{"compound": "Li₂Cr₃SO₈", "space_group": "R3̄m", "method": "DFT-PBEsol", "ρ [g/cm³]": 3.992, "⟨d_NN⟩ [angstrom]": 1.880, "cell length a [angstrom]": 5.820, "c-axis length [angstrom]": 14.03, "average distance from the S site to its 6 nearest neighbors [angstrom]": 1.858}
{"compound": "VMo₂N₃", "space_group": "P6̄m2", "system": "+2.4% biaxial strain in the (11-20) plane, other dimensions held", "method": "DFT-PBEsol", "electronic density of states near the Fermi level (within about 0.4 eV) [states/eV per atom]": 0.520, "strain energy E_s [meV atom⁻¹]": 29.23, "average in-plane stress (tensile positive) [GPa]": 20.14}
{"compound": "HfTiMo2Si4", "space_group": "Pm", "method": "DFT-PBE", "remark": "doubtful", "electronic density of states near the Fermi level (within about 0.2 eV) [states/eV per atom]": 0.329}
{"compound": "Li₃Sb (lithium antimonide)", "space_group": "Fm3̄m", "method": "SevenNet-0 (machine-learned potential)", "cell volume per atom [Å^3/atom]": 17.5, "observed": "volume = 17.64 Å³/atom (diffraction)"}
{"compound": "H₂Mg₂SiO₅", "space_group": "Imm2", "method": "DFT-PBEsol", "theoretical minimum vertical band gap [eV]": 4.609}
{"compound": "CrNiSe₂", "space_group": "P3̄m1", "system": "-0.8% uniaxial strain along [1-100]", "method": "DFT-PBEsol", "electronic density of states near the Fermi level (within about 0.2 eV) [states/eV per atom]": 0.622, "spin polarization near the Fermi level [%]": 52.43, "largest local magnetic moment (spin contribution) [μ_B]": 2.580, "strain energy E_s [meV atom⁻¹]": 0.267, "uniaxial stress (tension positive) [GPa]": -0.796}
{"compound": "SnSi₂O₆", "space_group": "C2", "system": "+0.5% uniaxial strain along [100]", "method": "MACE-MPA-0+D3(BJ) (machine-learned potential)", "strain energy E_s [meV atom⁻¹]": 0.051, "uniaxial stress (tension positive) [GPa]": 0.238}
{"compound": "Mg3Zn2O5", "space_group": "R-3m", "method": "PBE+D3(BJ)", "remark": "doubtful: it includes the strain energy of another functional's geometry", "formation energy per atom [eV/atom]": -2.23}
{"compound": "Fe₄CoNi", "space_group": "Amm2", "system": "+2.25% shear strain between [010] and [100]", "method": "DFT-PBE", "⟨d_NN⟩ [angstrom]": 2.448, "shortest Co–neighbor distance in the first coordination shell [angstrom]": 2.448, "d_max from Co to its first coordination shell [angstrom]": 2.901}
{"compound": "In₂TeSe", "system": "isolated sheet, -1% uniaxial strain in its plane, at right angles to a shortest lattice vector", "method": "DFT-PBEsol", "⟨d_NN⟩ [angstrom]": 2.726, "thickness between the outermost atoms [angstrom]": 5.451, "shortest Te–neighbor distance in the first coordination shell [angstrom]": 2.800, "d_max from Te to its first coordination shell [angstrom]": 2.803, "in-plane strain perpendicular to the loading direction [%]": 0.278}
{"compound": "In₈SeSTe₆", "space_group": "Cmm2", "system": "+1% uniaxial strain along [001]", "method": "DFT-PBE", "cell length a [angstrom]": 7.123, "b lattice parameter [angstrom]": 12.05, "c-axis length [angstrom]": 12.22, "ρ [g/cm³]": 5.684, "⟨d_NN⟩ [angstrom]": 2.933, "shortest Te–neighbor distance in the first coordination shell [angstrom]": 2.852}
{"compound": "FeCo₂NiB₂", "space_group": "Cm", "system": "+2% biaxial strain in the (010) plane", "method": "WC", "net spin moment [μ_B/atom]": 0.66}
{"compound": "HfVO₄", "space_group": "P2₁/c", "method": "LAK", "remark": "doubtful: it includes the strain energy of another functional's geometry", "formation energy per atom [eV/atom]": -3.28}
{"compound": "Zn₂SeTe", "space_group": "R3m", "method": "PET-MAD-S 1.6 (machine-learned potential)", "remark": "without LO-TO splitting", "highest Γ-point phonon frequency [cm⁻¹]": 208}
{"compound": "NbMo", "space_group": "Pm-3m", "method": "DFT-r2SCAN", "electronic density of states near the Fermi level (within about 0.2 eV) [states/eV per atom]": 0.567, "average v_F [10⁵ m/s]": 8.569, "energy relative to the Cmm2 phase [meV atom⁻¹]": -64.66}
{"compound": "La₂NiIn₅Ga₅", "space_group": "I4̄m2", "system": "-0.8% biaxial strain in the (001) plane", "method": "SevenNet-0 (machine-learned potential)", "strain energy E_s [meV atom⁻¹]": 0.571, "average in-plane stress (tensile positive) [GPa]": -0.487}